DFT results

With PBEsol, we obtain for ScAgCuCd in F-43m a V/N of 17 Å³ per atom.
Calculations on In₂BiSb in P4mm with BEEF-vdW yield a V/N of 32 Å³ per atom.
Calculations on Cu₂CaGeS₄ in I-42m with PBEsol yield a V/N of 20 Å³ per atom.
With LDA, we obtain for Hf3S3Se2Te in P3m1 (+2.25% biaxial strain in the (0001) plane) a V/N of 23 Å³ per atom.
With MACE-MPA-0 (machine-learned potential), we obtain for LaCuOSe in P4/nmm a V/N of 18 Å³ per atom. Experimentally, LaCuOSe (P4/nmm) has a volume of 18.19 Å³/atom (diffraction).
Calculations on ZrGe₅N₈ in R-3m with LDA yield a V/N of 10 Å³ per atom.
Calculations on Y₄NO₃ in Pm-3m with optB86b-vdW yield a V/N of 14 Å³ per atom.
With LDA, we obtain for MoSi2-type Ti2Pd in I4/mmm (-2.25% uniaxial strain along [100]) a V/N of 15 Å³ per atom. As measured, unstrained Ti2Pd (I4/mmm) has a volume of 16.00 Å³/atom (diffraction).
With PET-OMat-S (machine-learned potential), we obtain for ZnMoO4 in P21/c a V/N of 27 Å³ per atom. In the lab, ZnMoO4 (P-1) shows a volume of 14.27 Å³/atom (diffraction).
With r2SCAN, we obtain for MgZn₄Se₂Te₃ in R3m a V/N of 27 Å³ per atom.
Calculations on ordered Ge₀.₂₅Si₀.₇₅ in P-4m2 (at 1 GPa) with GFN1-xTB (tight binding) yield a V/N of 22 Å³ per atom.
Calculations on hexagonal close-packed Ir with PBEsol yield a V/N of 14 Å³ per atom. Experiment gives Ir (Fm-3m) a volume of 14.15 Å³/atom (diffraction).
Calculations on ZrCo₃Al₂ in P4/mmm with SevenNet-0 (machine-learned potential) yield a V/N of 13 Å³ per atom.
With HSE06, we obtain for TaRhPtCu in F-43m a V/N of 15 Å³ per atom.
Calculations on Ag2Sc2S3Se in C2 (+2% biaxial strain in the (001) plane) with r2SCAN yield a V/N of 25 Å³ per atom.
With r²SCAN+rVV10, we obtain for ordered GeS₁.₅Se₀.₅ in Pm (-2% biaxial strain in the (100) plane) a V/N of 20 Å³ per atom.
With mBEEF, we obtain for MnNb in Pm-3m a V/N of 14 Å³ per atom.
Calculations on Rb₂LiInF₆ in Fm-3m with PET-OMAD-S (machine-learned potential) yield a V/N of 15 Å³ per atom.
With rev-vdW-DF2, we obtain for Hf2PtSe4Te2 in P3m1 a V/N of 26 Å³ per atom.
Calculations on Cd₃HgSb₄As₃P in R3m with r2SCAN yield a V/N of 25 Å³ per atom.
With LDA, we obtain for Mg2SnZn2Te5 in Imm2 a V/N of 32 Å³ per atom.
Calculations on B19 TiPt (+3% uniaxial strain along [001]) with PET-OMat-S (machine-learned potential) yield a V/N of 16 Å³ per atom. Experiment gives unstrained TiPt (Pm-3m) a volume of 16.26 Å³/atom (diffraction).
Calculations on PtSn₂Se₆ in R-3 with rVV10 yield a V/N of 25 Å³ per atom.
Calculations on MgAg₃ in I4/mmm with PET-OMat-S (machine-learned potential) yield a V/N of 18 Å³ per atom. Experimentally, MgAg3 (Pm-3m) has a volume of 17.34 Å³/atom (diffraction).